At the PET-OMAD-S (machine-learned potential) level, Pb3Hg2Sn3S8 (Cm) shows a volume of 23.6 Å³ per atom.
At the PET-OMAD-S (machine-learned potential) level, Cu₂HgSnS₄ (I-42m) (uniaxial strain ε = -4.5% along [100]) shows a volume of 20.6 Å³ per atom.
At the PET-OMat-S (machine-learned potential) level, NbMoC₂ (P-6m2) shows a volume of 11.1 Å³ per atom.
At the CHGNet 0.3.0 (machine-learned potential) level, SnCdTeSe (P4/mmm) (P = 2 GPa) shows a volume of 27.6 Å³ per atom.
At the LDA level, C₅H₃Cl₂HgI₂As (C2/c) shows a volume of 19.3 Å³ per atom.
According to optPBE-vdW, HgCN₂ (P2₁/c) ((001) plane strained biaxially by -1.5%) has a volume of 16.0 Å³ per atom. Experiment gives unstrained HgCN2 (P21/c) a volume of 15.25 Å³/atom (diffraction).
At the HSE06 level, NaB₆C (Amm2) shows a volume of 8.0 Å³ per atom.
At the PBEsol level, Nb₆Sn₂As (P-62m) shows a volume of 18.2 Å³ per atom.
At the PBEsol level, Ba2CdO3 (Pnma) shows a volume of 17.7 Å³ per atom.
At the r2SCAN level, Pd9CuSn2 (P4/mmm) (+2% uniaxial strain along [110]) shows a volume of 15.5 Å³ per atom.
According to r2SCAN, K₃Ag₂AuAs₂ (C2/m) has a volume of 27.6 Å³ per atom.
According to HSE06, CoReAs₂ (P6₃/mmc) has a volume of 14.4 Å³ per atom.
At the PBEsol level, Sc₃IrZn₂ (I4/mmm) ((001) plane strained biaxially by +1%) shows a volume of 17.4 Å³ per atom.
According to PET-OMat-S+D3(BJ) (machine-learned potential), gamma-SeO₂ (Pmc2₁) has a volume of 14.6 Å³ per atom. Measurements on SeO2 (P42/mbc) find a volume of 14.75 Å³/atom (286 K, diffraction).
According to HSE06, Sr₂HfO₄ (I4/mmm) (P = 15 GPa) has a volume of 13.8 Å³ per atom.
At the r2SCAN+D3(BJ) level, C₂H₈IN (C2/m) (P = 1.5 GPa) shows a volume of 10.1 Å³ per atom.
At the PET-OMat-S+D3(BJ) (machine-learned potential) level, MgAu2F12 (P-4m2) shows a volume of 15.7 Å³ per atom.
At the r2SCAN level, V3C (Pnma) shows a volume of 10.9 Å³ per atom.
At the PBEsol level, Ru₄Ni (Immm) shows a volume of 12.8 Å³ per atom.
At the r2SCAN level, Al₂BP₂As (I-4m2) shows a volume of 18.1 Å³ per atom.
At the MACE-MPA-0 (machine-learned potential) level, Zr₃TiO (Pm-3m) shows a volume of 17.9 Å³ per atom.
At the PBEsol level, Hg₅SSeTe₃ (R3m) shows a volume of 31.6 Å³ per atom.
According to SevenNet-0 (machine-learned potential), NiZrO₃ (R-3) has a volume of 11.8 Å³ per atom.
At the r2SCAN level, CuRuSi₂ (P4/mmm) shows a volume of 12.7 Å³ per atom.
According to PBEsol, PbMoF₆ (P312) (uniaxial strain ε = +3% along [0001]) has a volume of 16.8 Å³ per atom.
According to LDA, Ba₃Mg₃CdAu₄ (Cm) has a volume of 25.0 Å³ per atom.
According to Stillinger-Weber (force field), Hg₅Se₄Te (R3m) ((0001) plane strained biaxially by -3%) has a volume of 28.2 Å³ per atom.
According to r2SCAN+rVV10, CrPt₃Se₈ (C2/m) has a volume of 20.8 Å³ per atom.
At the MACE-MPA-0 (machine-learned potential) level, PdCuSn (P4/nmm) shows a volume of 17.2 Å³ per atom.
According to PBEsol, CsGaSe₃ (Cc) has a volume of 32.5 Å³ per atom. Experiment gives CsGaSe3 (P21/c) a volume of 32.34 Å³/atom (diffraction).
At the HSE06 level, LiAgC₂ (P-6m2) ((0001) plane strained biaxially by -3%) shows a volume of 15.9 Å³ per atom.
At the r2SCAN+rVV10 level, GeAs₄STe₆ (P-3m1) ((0001) plane strained biaxially by +1.5%) shows a volume of 27.1 Å³ per atom.